DFT results

Ca2Pd3Au intermetallic [R-3m] by DFT-r2SCAN -> density 8.53 g/cc, decomposition energy (negative if stable) -14 meV/atom, cohesive energy (E_coh) 4.06 eV per atom, density of states at the Fermi level 0.39 per eV per atom
InGaHfS5 (indium gallium hafnium sulfide) [R3m] by r²SCAN+rVV10 -> density 4.87 g/cc, cohesive energy (E_coh) 4.62 eV per atom
Li5Hg2Bi5 intermetallic [I4mm] by r²SCAN+rVV10 -> solar absorptance of a flat surface 15 %, plasmonic figure of merit −ε′/ε″ at 633 nm 2.33, power reflection coefficient at 633 nm 88 %, light transmittance τ_v of a layer of thickness 10 nm under daylight illumination 33 %, reflectance difference between polarizations at 633 nm 13 points
Al3PS6 [R-3] by DFT-r2SCAN -> net spin moment 0.0 μ_B/atom
Ag2WS4 (silver tungsten sulfide) [I-42m] by DFT-r2SCAN -> net spin moment 0.0 μ_B/atom
Ho2Mg intermetallic [Cmcm] by DFT-r2SCAN -> density 6.93 g/cc, density of states at the Fermi level 0.96 per eV per atom
SrPbGeSe4 [Ama2] by G0W0 from r²SCAN (with r²SCAN's spin-orbit coupling added) -> calculated minimum direct band gap (G0W0+SOC) 2.45 eV, calculated energy difference between the lowest direct and fundamental quasiparticle gaps (G₀W₀ including spin–orbit coupling) 0.07 eV
MgInN (magnesium indium nitride) [P4/nmm] by r²SCAN+rVV10 -> spectral bandwidth of optical hyperbolicity 1.77 eV, chroma in the L*a*b* color space 18, CIE L* 71, redness (a*) 11, CIELAB b* 14, smallest principal value of ħω_p 1.08 eV
CaMnPtGe2 (calcium manganese platinum germanide) [P4/nmm] by DFT-r2SCAN -> formation energy -0.7 eV per atom
YSb2Te [Cmcm] by r²SCAN, from the optical spectrum -> intraband plasma energy ħω_p 4.08 eV
SnI2 (tin iodide) [P-3m1] by DFT-HSE06 -> calculated minimum direct energy gap 2.31 eV [lab value: SnI2 (layered 2H-PbI2 type (1T) monolayer, P-3m1): band gap = 2.9 eV (monolayer, film, scanning tunnelling spectroscopy)]
Y6C2I7 [C2/m] by r²SCAN+rVV10 -> V/N 29 A^3/atom
orthorhombic NaTaO3 [Pnma], start: r²SCAN by G0W0 from r²SCAN -> minimum direct gap minus fundamental gap from G0W0 on top of r2SCAN 0.00 eV
Rb2NaRhF6 [Fm-3m] by r²SCAN+rVV10 -> net spin moment 0.0 μ_B/atom
CsTh2Te6 (cesium thorium telluride) [Amm2] by r²SCAN+rVV10 -> solar absorptance of a flat surface 63 %, plasmonic figure of merit −ε′/ε″ at 633 nm 0.00, power reflection coefficient at 633 nm 32 %, light transmittance τ_v of a layer of thickness 200 nm under daylight illumination 5 %, reflectance difference between polarizations at 633 nm 17 points
ThPtSi3 [I4mm] by DFT-PBEsol -> V/N 18 A^3/atom
BaHgBO3 [C2/m] by HSE06+D3 -> formation energy -2.2 eV per atom
TlOH·H2O [Pc] by rev-vdW-DF2 -> polar well depth 14.9 meV/atom, barrier height ΔE for switching the polarization from +P to −P 14.9 meV/atom
SrPdPtH3 (strontium palladium platinum hydride) [I4mm] by DFT-r2SCAN -> net spin moment 0.0 μ_B/atom
Mo2P (molybdenum phosphide) [Amm2] by DFT-r2SCAN -> V/N 15 A^3/atom
KLaTe2 (potassium lanthanum telluride) [R-3m], start: r²SCAN by GW (G0W0 from r²SCAN) -> calculated E_g 2.8 eV
Cs9Mo6Re5O40 [P1] by HSE06, on the structure from r²SCAN -> ε_∞ (HSE06) 2.65
Hf2Ni3Bi3 [Imm2] by DFT-r2SCAN -> net spin moment 0.0 μ_B/atom
TaO2Br [Cmcm] by r²SCAN+D4 -> density 7.00 g/cc, decomposition energy (negative if stable) -13 meV/atom
chalcopyrite AgFeSe2 [I-42d] by DFT-HSE06 -> net spin moment 0.0 μ_B/atom
CsAlAs2O7 [P21/c], gap: G0W0 by the Bethe-Salpeter equation (on r²SCAN's bands, from G0W0's gap) -> calculated E_opt (lowest bright exciton, QP gap from G0W0) 6.23 eV
BaGa2Te4 (barium gallium telluride) [Cccm] by DFT-r2SCAN -> density 5.18 g/cc, decomposition energy (negative if stable) -50 meV/atom, cohesive energy (E_coh) 3.35 eV per atom
BaZnB2O5 [C2] by r²SCAN, of the electrons alone, at long wavelengths -> index of refraction 1.696, linear birefringence 0.120
CsBr2Cl [P4/nmm] by r²SCAN+rVV10 -> formation energy -1.2 eV per atom
schafarzikite-type MnSb2O4 by r²SCAN, averaged at 300 K -> average hole effective mass 5.10 m₀
NaGaO2 [I-42d] by DFT-HSE06 -> calculated minimum direct energy gap 4.53 eV, density 3.97 g/cc, decomposition energy (negative if stable) 10 meV/atom [lab value: NaGaO2 (β-NaFeO2 type, Pna21): density = 3.91 g/cm³]
YAuSe2 (yttrium gold selenide) [R-3m] by r²SCAN+rVV10 -> net spin moment 0.0 μ_B/atom